crystal & symmetry & system & observed & method & calculated E$_{g}$^dir [eV] \\
\hline
cesium iodate & R3m & - & band gap = 4.2 eV (powder) & DFT-HSE06 & 4.289 \\
LaAgCdAs$_{2}$ & P3m1 & - & - & DD-r2SCANH & 1.133 \\
AgSnGaF$_{6}$ & P312 & fixed NaSnGaF$_{6}$ cell & - & DFT-PBEsol & 2.645 \\
MgGaAlSeS$_{2}$Te & P1 & (001) plane strained biaxially by -0.8% & - & DFT-PBEsol & 2.062 \\